First-principles data

YInO3 (P63cm), molybdenum dopant on an indium site (Mo_In), 1 out of 6 by HSE -> calculated widest band gap in the vicinity of the Fermi level 1.838 eV, calculated gap between the highest occupied and lowest unoccupied levels 1.034 eV, total magnetization of the cell 1 Bohr magnetons; vs experiment: undoped YInO3 (P63cm): band gap = 3.8 eV (powder, diffuse reflectance edge)
CdZn3S3Se (P3m1), mercury dopant on a cadmium site (Hg_Cd) (next to 4 S), 1 out of 8 by DD-r2SCANH -> calculated widest band gap in the vicinity of the Fermi level 2.241 eV, calculated gap between the highest occupied and lowest unoccupied levels 2.241 eV
InGaAl3Sb5 (Imm2), neutral antimony self-interstitial (Sb_i), 50-atom host supercell by HSE -> calculated widest band gap in the vicinity of the Fermi level 0.381 eV, calculated gap between the highest occupied and lowest unoccupied levels 0.000 eV
Sr2CdO3 (Immm) by r2SCANh -> calculated widest band gap in the vicinity of the Fermi level 3.185 eV, calculated gap between the highest occupied and lowest unoccupied levels 3.185 eV